Computed values

Compound & Space group & Case & Theory & Remark & Result & experimental value \\
\hline
zinc-blende HgSe & - & - & SCAN & - & lattice parameter a 6.147 angstrom & a = 6.084 Å (cubic) \\
YNi$_2$B$_2$C & I4/mmm, No. 139 & - & MS2 & - & shear modulus (isotropic average) 84.6 GPa; tensile modulus (isotropic) 221 GPa; isotropic transverse contraction ratio 0.308; C11 298 GPa; C12 156 GPa; C13 131 GPa & C11 294 GPa (single crystal, 300 K, resonant ultrasound spectroscopy), C12 157 GPa (300 K, ultrasound), C13 125 GPa (300 K, ultrasound) \\
KOs2O6 & Fd-3m & - & DFT (PBEsol) & - & longitudinal velocity of sound 6.11 km/s; transverse speed of sound 3.55 km/s; θ$_D$ 482 K & Debye temperature 280 K (β-pyrochlore) \\
Mn2ZnAs2 & P-3m1 & - & r²SCANh & - & ΔH$_f$ -0.38 eV atom⁻¹ & - \\
Ti2AlN & P63/mmc & - & AM05 & - & C33 304 GPa; C44 135 GPa; C66 130 GPa & - \\
Bi$_4$O$_3$(BO$_3$)$_2$ & P2$_1$/c, No. 14 & structure relaxed with r2SCAN+rVV10 & r2SCAN meta-GGA & - & optical dielectric constant 5.06 & - \\
EuZnGeS$_4$ & Fddd, No. 70 & - & DFT (PBE) & in its own antiferromagnetic order & net spin moment 0.00 Bohr magnetons per atom & - \\
B2 ScRh & - & - & DFT (PBE) & - & ΔH$_f$ -1.01 eV atom⁻¹ & formation enthalpy -189 kJ/mol \\
CuSe$_3$Br & Pmna, No. 53 & - & DFT-LDA & - & ΔH$_f$ -0.11 eV atom⁻¹ & - \\
B2 TiFe & - & - & vdW-DF2 & - & average volume per atom 13.5 A^3/atom & volume 13.18 Å³/atom (diffraction) \\
BaCuTeF & P4/nmm & - & DFT-LDA & - & lattice parameter a 4.313 angstrom; c lattice constant 9.111 angstrom & a = 4.43, c = 9.371 Å (cell quoted from ICSD entry 245624) \\
KSb & P2$_1$/c, No. 14 & structure relaxed with r2SCAN+rVV10 & CAM-B3LYP & - & computed E$_g$ (direct) 3.66 eV & band gap 0.9 eV \\
PtHg & P4/mmm, No. 123 & - & vdW-DF3-opt2 & - & longitudinal velocity of sound 3.35 km/s; transverse speed of sound 1.39 km/s; θ$_D$ 179 K & PtHg (phase not stated): Debye temperature 206 K (from two-phase Hg63Pt37 sample, Mössbauer recoil-free fraction) \\
delta-TiH2 & Fm-3m & - & DFT (PBEsol) & - & lattice parameter a 4.376 angstrom & a = 4.461 Å (fcc, made under electron beam, 1 Mrad/s, X-ray diffraction) \\
cotunnite-type BaH$_2$ & - & - & PET-OMATPES (a learned potential that was trained on r²SCAN), at its own relaxed structure and not DFT's & - & average volume per atom 18.2 A^3/atom & volume 18.54 Å³/atom (diffraction) \\
K$_2$Au$_2$SnS$_4$ & P-1, No. 2 & - & LAK & - & average volume per atom 28.2 A^3/atom & volume 26.85 Å³/atom (diffraction) \\
LaCu2 & P6/mmm & - & SCAN & - & average volume per atom 20.4 A^3/atom & volume 20.81 Å³/atom (diffraction) \\
Mg$_{10}$Si$_3$O$_{14}$(OH)$_4$ & Pnn2, No. 34 & - & rVV10 & - & ΔH$_f$ -2.64 eV atom⁻¹ & Mg10Si3O14(OH)4 (superhydrous B, Pnnm): formation enthalpy -9328 kJ/mol (298 K, drop-solution calorimetry) \\
L21 Cu$_2$NiSn & - & - & r2SCAN meta-GGA & - & cohesive energy 3.85 eV atom⁻¹ & - \\
D019 LaAl$_3$ & - & - & r²SCAN+rVV10 & - & cohesive energy 4.34 eV atom⁻¹ & - \\
ErBiW2O9 & Pnma & on the r2SCAN structure & r²SCANh & 4f levels left out & computed E$_g$ (direct) 4.23 eV & - \\
chalcopyrite ZnSnP$_2$ & - & - & rVV10 & - & ΔH$_f$ -0.21 eV atom⁻¹ & formation enthalpy -0.224 eV/atom \\
Ba$_2$GdInTe$_5$ & Cmc2$_1$, No. 36 & - & r²SCANh & - & ΔH$_f$ -1.62 eV atom⁻¹ & - \\
Rb$_4$Ge(P$_2$Se$_6$)$_2$ & Pca2$_1$, No. 29 & - & r2SCAN meta-GGA & - & lattice parameter a 14.485 angstrom; lattice constant b 7.455 angstrom; c lattice constant 24.608 angstrom & a = 14.188, b = 7.357, c = 24.291 Å (293 K, diffraction, on the paper's own axes) \\
half-Heusler TiCoSb & F-43m, No. 216 & - & B3LYP & - & C33 267 GPa; C44 67.4 GPa; C66 67.4 GPa & - \\
AlB2-type HfB2 & P6/mmm & - & vdW-DF-cx & - & ΔH$_f$ -1.08 eV atom⁻¹ & formation enthalpy -80 kcal/mol (298 K) \\
Cs$_3$As & P6$_3$cm, No. 185 & structure relaxed with r2SCAN+rVV10 & G0W0@HSE06 & - & computed E$_g$ (direct) 1.08 eV & - \\
orthorhombic CaZrO$_3$ & - & - & LAK & - & lattice parameter a 5.809 angstrom; lattice constant b 8.066 angstrom; c lattice constant 5.612 angstrom & a = 5.759, b = 8.007, c = 5.583 Å (diffraction, on the paper's own axes) \\
Bi$_6$Cu$_3$S$_{10}$I & Pnma, No. 62 & - & r²SCAN+D3 & - & computed E$_g$ (direct) 0.80 eV & - \\
FeSO4 & Pnma & - & MS2 & - & μ$_{spin}$(Fe) 3.34 Bohr magnetons & FeSO4 (orthorhombic, Cmcm): ordered moment 4.1 μB (for Fe, 4.2 K) \\
KEuGeS4 & P21 & - & HSEsol & - & computed bandgap energy 0.97 eV & band gap 1.71 eV \\
Nb & Im-3m & - & revPBE & - & longitudinal velocity of sound 4.91 km/s; transverse speed of sound 1.81 km/s; θ$_D$ 225 K & longitudinal speed of sound 4.986 km/s (298 K, quasi-isotropic), transverse speed of sound 2100 m/s, or 2.1 km/s (bcc), Debye temperature 275 K (compiled low-temperature limit) \\